According to DFT-PBEsol, orthorhombic chromium niobate (CrNbO4) in Cmcm (remark: doubtful) has a hole mass (harmonic mean over directions) of 2.235 m_e.
At the DFT-PBEsol level, monoclinic ordered GaSe0.25S0.75 in Pm shows a transverse speed of sound in a polycrystal of 1.845 km/s and an elastic Debye temperature of 215.1 K.
At the DFT-r2SCAN level, Sr2HfZrO6 in I4/m shows a mean electron mass of 0.67 m_e.
At the PBE0@PBE level, an ultrathin sheet of Sb2STe2 (+1.2% biaxial strain in its plane) shows a computed band gap of 2.0 eV.
According to revTPSS, trigonal ZrSiC2 in P3m1 has a hole mass (harmonic mean over directions) of 0.772 m_e.
According to DFT-PBEsol, tetragonal Sc3Si6N11 in P4bm has a volume of 11 Å³/atom.
According to SevenNet-l3i5 (machine-learned potential), ZrWTi2O8 in Pmmm (remark: without LO-TO splitting) has a top optical phonon of 726 cm-1.
According to DFT-r2SCAN, Cr2CN in P4/mmm (remark: not the ground state; doubtful) has a volume of 9 Å³/atom.
Measurements on WO2 (P21/c) find a volume of 11.09 Å³/atom (diffraction). According to DFT-PBE, rutile tungsten dioxide has a volume of 11 Å³/atom.
According to WC, triclinic Rb4SnO4 in P-1 (+2% uniaxial strain along [100]) (remark: doubtful) has a hole mass (harmonic mean over directions) of 2.646 m_e.
According to MACE-MPA-0 (machine-learned potential), tetragonal NaLaTi2S6 in P4/mmm has a volume of 21 Å³/atom.
At the DFT-PBE level, rhombohedral Ru2Co2NiSi10 in R3m (+0.75% uniaxial strain along [0001]) shows a volume of 14 Å³/atom.
When Si0.5Ge0.5 (diamond-type random alloy, Fd-3m) is measured, the highest zone-centre phonon is 490 cm⁻¹ (film, 300 K, Raman scattering). According to DFT-r2SCAN, zinc blende Si0.5Ge0.5 in F-43m (at 6 GPa) (remark: without LO-TO splitting) has a top optical phonon of 441 cm-1.
According to rSCAN, orthorhombic Hf3VO8 in Pmmm has a net moment of 0.1 μB/atom.
In the lab, unstrained C (diamond, Fd-3m) shows an electronic permittivity of 5.7 (square of refractive index) and a refractive index of 2.42 (average index). At the DFT-PBEsol level, cubic diamond (carbon) (-0.5% uniaxial strain along [110]) shows a lowest optical phonon at the zone centre (negative if imaginary) of 1306 cm⁻¹, a mean electronic relative permittivity of 5.867 and a long-wavelength refractive index (mean over directions) of 2.422.
Experimentally, SiC (F-43m) has a smallest direct gap of 5.8 eV (3C, X5v-X1c critical point transition, assigned with band calculation, reflectivity). At the DFT-PBEsol level, 3C-silicon carbide shows a computed smallest direct gap of 4.451 eV.
Experiment gives YN (Fm-3m) a volume of 14.50 Å³/atom (diffraction). At the DFT-PBEsol level, tetragonal yttrium nitride (YN) in P4/nmm shows a volume of 15 Å³/atom.
At the PBE+D3 level, inverse spinel Mg2SnO4 in Imma (+4.5% shear strain between [010] and [001]) (remark: doubtful) shows a hole mass (harmonic mean over directions) of 2.362 m_e.
According to PET-OMat-S (machine-learned potential), orthorhombic MnFePd3Co3 in Amm2 (remark: without LO-TO splitting) has a top optical phonon of 245 cm-1.
At the PBEsol+SOC level, a sheet of Pt3Te2 (remark: doubtful) shows a density of states within about 0.2 eV of the Fermi level of 0.379 states/eV per atom.
According to DFT-HSE06, an ultrathin sheet of BiAsTa2O4S4 (on the lattice of BiPTa2O4S4) (remark: doubtful) has an ionization energy of 6.9 eV.
According to DFT (LDA), a sheet of FeSe (-2% uniaxial strain along a shortest lattice vector) (remark: doubtful; without LO-TO splitting) has a top optical phonon of 362 cm-1.
According to HSE06@PBE, rhombohedral Cs2FI in R-3m has a computed smallest direct gap of 4.503 eV.
According to DFT-PBEsol, tetragonal Au8O3S in P-42m has a computed smallest direct gap of 0.417 eV.